Calculated properties

Within r2SCAN, Ti3SnN2 (P6_3/mmc, #194) is found to have a volume of 12.6 Å^3/atom.

YZnSi (P6_3/mmc, #194) was studied in r2SCAN, where its volume equals 19.5 Å^3/atom.

Fe(SCN)2 (iron(II) thiocyanate) (C2/m, #12) was studied in r2SCAN, where its volume equals 17.3 Å^3/atom. Measurements on it find a volume of 16.92 Å³/atom (10 K, diffraction).

Within r2SCAN, α-iron tetraphosphide is found to have a volume of 14.4 Å^3/atom. Experiment gives FeP4 (C2221) a volume of 14.13 Å³/atom (diffraction).

As4S10 (arsenic pentasulfide) (R3c, #161) was studied in r2SCAN, where its volume equals 32.2 Å^3/atom.

Within r²SCAN+U, Sr2CuSb2O8 (C2/m) is found to have a volume of 14.3 Å^3/atom.

ZnV3O7 (Pnma) was studied in r2SCAN, where its volume equals 12.2 Å^3/atom.

B2 ScCd was studied in r2SCAN, where its volume equals 21.8 Å^3/atom.

Within HSE06, BiAuO2 (P2_1/m, #11) is found to have a volume of 17.9 Å^3/atom.

Ho3IrB7 (Cmcm, #63) was studied in r2SCAN, where its volume equals 11.5 Å^3/atom.

Within r2SCAN, NaZn(SO4)F (C2/c, #15) is found to have a volume of 11.6 Å^3/atom.

Within r2SCAN, LaHTe (P-6m2, #187) is found to have a volume of 23.1 Å^3/atom.

Within r²SCAN+rVV10, Sc3CAs (Cmcm) is found to have a volume of 17.2 Å^3/atom.

Within r2SCAN, MgCrVO4 (Imma, #74) is found to have a volume of 10.4 Å^3/atom.

Within r2SCAN, Mn2Pd4AlSn (R-3m, #166) is found to have a volume of 15.4 Å^3/atom.

CoNiAs2 (P-3m1, #164) was studied in r2SCAN, where its volume equals 13.8 Å^3/atom.

Ba5Al9 (R-3m, #166) was studied in r2SCAN, where its volume equals 27.9 Å^3/atom.

Tl2Ti4O9 (C2/m, #12) was studied in r2SCAN, where its volume equals 14.0 Å^3/atom. Experimentally, it has a volume of 13.78 Å³/atom (diffraction).

PtS (platinum(II) sulfide) (P4_2/m, #84) was studied in r2SCAN, where its volume equals 17.2 Å^3/atom. Experiment gives PtS (P42/mmc) a volume of 18.36 Å³/atom (diffraction).

Within r²SCAN+rVV10, Sc5Sb4Se (Immm, #71) is found to have a volume of 24.2 Å^3/atom.

Within r²SCAN+rVV10, Sr2PCl (R-3m, #166) is found to have a volume of 29.5 Å^3/atom.

BaCa2(AsO4)2 (R-3m) was studied in HSE06, where its volume equals 13.6 Å^3/atom.

Li2FeSiO4 (Pmn21) was studied in r²SCANh, where its volume equals 10.2 Å^3/atom. When it is measured, the volume is 10.44 Å³/atom (diffraction).

Within r²SCAN+rVV10, Ca3Mg2Ni13 (R-3m) is found to have a volume of 13.6 Å^3/atom.

Within r²SCAN+rVV10, Na5CoO2Se (P4/mmm, #123) is found to have a volume of 18.8 Å^3/atom.

Within r²SCAN+rVV10, Ta3Te4Se2 (C2/m, #12) is found to have a volume of 25.4 Å^3/atom.

Within r2SCAN, Ca2Rh3Si5 (C2/c, #15) is found to have a volume of 16.4 Å^3/atom.

CaZnSn (P63mc) was studied in r2SCAN, where its volume equals 23.6 Å^3/atom. When CaZnSn (P63mc) is measured, the volume is 23.86 Å³/atom (diffraction).

Li2ZnSnTe4 (I-42m, #121) was studied in r²SCAN+rVV10, where its volume equals 30.6 Å^3/atom.

C40 CrSi2 (P6222) was studied in r2SCAN, where its volume equals 11.6 Å^3/atom. In experiments on it, the volume is 12.02 Å³/atom (diffraction).

Within rev-vdW-DF2, SrO3 (Aea2, #41) is found to have a volume of 14.3 Å^3/atom.

Y2MnFeO6 (P2_1/c, #14) was studied in r²SCAN+U, where its volume equals 11.3 Å^3/atom.